First-principles data

At the LDA level, SrCaTiSnO₆ (space group #25) shows a V/N of 12.2 Å^3/atom.
At the r2SCAN level, In2PI (space group P-6m2) shows a computed bandgap energy of 0.99 eV.
At the PBEsol level, Sr₂HfGeO₆ (space group #225) (remark: without LO-TO splitting) shows a highest phonon wavenumber at q = 0 (without LO–TO splitting) of 836 cm^-1.
According to PBE, zinc-blende tantalum nitride has a V/N of 13.3 Å^3/atom. Measurements on TaN (P6/mmm) find a volume of 11.31 Å³/atom (diffraction).
According to PBE, MnRuO₃ (space group #161) (under biaxial strain of +1% in the (0001) plane) has an electronic density of states near the Fermi level (within about 0.2 eV) of 0.406 states/eV per atom, a spin polarisation of the electronic states near the Fermi level of 96.95 %, a largest atomic spin magnetic moment of 3.058 μB, a strain energy E_s of 1.099 meV per atom and an avg. in-plane stress (+ = tension) of 1.637 GPa.
According to PBE, Zr₂HfCN₂ (space group #139) has a V/N of 12.3 Å^3/atom.
At the MACE-MPA-0 (machine-learned potential) level, Mg2Pb4S5Se (space group P3m1) shows an E_f of -0.68 eV/atom.
At the PBE+D3 level, rock-salt sodium chloride (uniaxial strain ∥ [111]: -3%) (remark: without LO-TO splitting) shows a highest phonon wavenumber at q = 0 (without LO–TO splitting) of 157 cm^-1. Experiment gives NaCl (Fm-3m) a highest zone-centre phonon of 164 cm⁻¹ (film, far-infrared transmission).
At the r2SCAN level, Ta₂Nb₃C₅ (space group #12) shows an avg. NN distance at the C site (6 neighbors) of 2.239 Å.
According to PBEsol, Y₂ScBiO₆ (space group #146) has a V/N of 14.1 Å^3/atom.
According to PBEsol, Mg₅ZnO₆ (space group #65) (under biaxial strain of -1% in the (001) plane) (remark: without LO-TO splitting) has a highest phonon wavenumber at q = 0 (without LO–TO splitting) of 574 cm^-1.
According to r2SCAN, Hf₄CN₃ (space group #221) has an electronic density of states near the Fermi level (within about 0.2 eV) of 0.258 states/eV per atom.
At the rev-vdW-DF2 level, MgCdPb2O4 (space group P4mm) (at 2 GPa) shows a lattice constant a of 4.101 Å, a cell length c of 7.808 Å, a ρ of 7.779 g/cm3, a mean nearest-neighbour (NN) spacing of 2.187 Å, a shortest bond length from Cd to its first coordination sphere of 2.178 Å and a longest Cd–X distance (X = first-shell neighbor) of 2.178 Å.
According to PBEsol, Sr₂HfTiO₆ (space group #25) (under biaxial strain of -3% in the (100) plane) has a strain energy E_s of 28.74 meV per atom and an avg. in-plane stress (+ = tension) of -12.69 GPa.
At the PBEsol level, HfZr₂TiO₈ (space group #6) (under biaxial strain of -1.5% in the (001) plane) shows a CBM effective mass of 1.21 mₑ.
At the r2SCAN+D4 level, lanthanum oxide (La₂O₃) (space group #164) (under biaxial strain of -1.2% in the (10-10) plane) shows a V/N of 16.1 Å^3/atom. Experiment gives unstrained La2O3 (Ia-3) a volume of 18.62 Å³/atom (diffraction).